We ran r2SCAN0 on Cd2Si2PSbAs2 (C2) and found that its calculated bandgap energy is 2.13 eV. We ran MACE-MPA-0 (machine-learned potential) on CuPt4 (I4/m) and found that its second-order elastic constant C44 is 83.97 GPa, its νH is 0.372, its longitudinal wave velocity of the polycrystalline aggregate is 4.079 km/s, its shear sound speed (polycrystalline) is 1.841 km/s and its Debye characteristic temperature from elastic data is 250.9 K. When AsMnSr (P4/nmm) is calculated with HSE06+D3(BJ) (remark: not the ground state; doubtful: it relaxed to a cell whose proportions differ from the given one's by over 8%), the DOS near EF (about ±0.2 eV) is 0.250 states/eV per atom, the spin polarisation in the vicinity of the Fermi level is -94.94 %, the G_Hill is 38.64 GPa, the polycrystalline Young's modulus (Hill) is 91.27 GPa, the second-order elastic constant C11 is 115.0 GPa and the second-order elastic constant C12 is 32.45 GPa. When NbTaV (Imma) is calculated with WC, the calculated bandgap energy is 0.00 eV. We ran r2SCAN on InLiS2 (Pmn21) and found that its average volume per atom is 23.0 Å^3/atom. Experimentally, InLiS2 (Pna21) has a volume of 22.43 Å³/atom (diffraction). When AuK2NaO (P4/mmm) is calculated with PBEsol+D3, the average volume per atom is 24.2 Å^3/atom. We ran HSE06+D3(BJ) on CoAsO4 (C2/m) (-2.4% biaxial strain in the (100) plane) and found that its calculated Eg (direct) is 4.805 eV, its total energy per atom referenced to zero strain is 21.98 meV atom⁻¹ and its average in-plane stress (tensile positive) is -15.14 GPa. We ran PBEsol on Hg2MgS6Zn3 (Cm) (under +4.5% shear between [001] and [010]) (remark: without LO-TO splitting) and found that its ω_max(Γ) is 356 cm^-1.